Computed values

Calculations on Rb2Sn2PSb (P3m1) with DFT-LDA yield a formation enthalpy of -0.33 eV per atom.

Calculations on ordered MoGe0.2Si0.8 (P4/mmm) with HSE06 hybrid DFT yield a theoretical band gap of 0.00 eV.

Calculations on BaMg (Cmcm) with optB88-vdW yield a V/N of 41.8 Å³ per atom.

Calculations on CdO (R3m) with BEEF-vdW yield a V/N of 17.5 Å³ per atom. Measurements on CdO (Fm-3m) find a volume of 12.95 Å³/atom (diffraction).

Calculations on Mg2RhAl3 (R-3m) with DFT (PBEsol) yield an in-plane ρλ product of 14.28 10⁻¹⁶ Ω m², an out-of-plane (c-axis) ρλ product of 15.21 10⁻¹⁶ Ω m², a Hill-averaged Poisson ratio of 0.239, a longitudinal acoustic velocity (polycrystalline average) of 6.806 km/s, a polycrystalline transverse sound velocity of 3.983 km/s and a Debye temperature from elastic wave velocities of 515.4 K.

Calculations on Ca2AuAg (P4/mmm) with DFT (PBEsol) yield an electron-phonon resistivity at 300 K of 10.6 μΩ·cm.

With PET-OMat-S (machine-learned potential), we obtain for Ni2CuAl3 (Cmmm) (under 5 GPa) a softest optical mode frequency at q = 0 (negative if unstable) of 81.06 cm⁻¹.

Calculations on GaSb3SeTe5 (Pm) with rev-vdW-DF2 yield a V/N of 31.7 Å³ per atom.

Calculations on ordered Mg0.5Zn0.5O (P-4m2) (-3% biaxial strain parallel to (001)) with r2SCAN meta-GGA yield an a-axis lattice constant of 3.133 angstrom, a c of 9.462 angstrom, a mass per unit volume of 4.351 g/cm3, an average nearest-neighbor distance of 1.958 angstrom, a d_min(Zn–first shell) of 1.968 angstrom and a distance from Zn to its farthest first-shell neighbor of 1.973 angstrom.

With DFT (PBEsol), we obtain for HfZrTiN3 (P-6m2) a density of electronic states g(E) within roughly 0.4 eV on either side of the Fermi level of 0.281 states/eV per atom, a Hill-averaged shear modulus GH of 152.2 GPa, an aggregate Young's modulus Y (VRH) of 385.0 GPa, an elastic stiffness c11 of 519.8 GPa, an elastic stiffness c12 of 152.7 GPa and an elastic stiffness c13 of 133.2 GPa.

With SevenNet-l3i5 (machine-learned potential), we obtain for NbVW2 (P4/mmm) a formation enthalpy of -0.13 eV per atom.

Calculations on Mg5NiO6 (C2/m) with PET-OMat-S (machine-learned potential) yield a bulk modulus of 159 GPa.

With r2SCAN+rVV10, we obtain for InIBr2 (Cm) (remark: doubtful) a hole effective mass (harmonic mean over directions) of 1.249 m_0.

Calculations on NaPtAgGe2 (I-4m2) with DFT (PBEsol) yield a bulk modulus of 75 GPa.

Calculations on Ba3SiSeS3O (R3m) with r2SCAN+D3(BJ)-ATM yield a highest phonon frequency at q = 0 for the cell used in the calculation of 875.6 cm⁻¹ and a mixing energy relative to Ba3SiS4O and Ba3SiSe4O in the R3m structure of -4.684 meV per atom.

Calculations on CoPtNi2N (P4/mmm) with r2SCAN meta-GGA (remark: not the ground state; doubtful: the cell isn't fully relaxed) yield a magnetic moment of 0.03 Bohr magnetons per atom.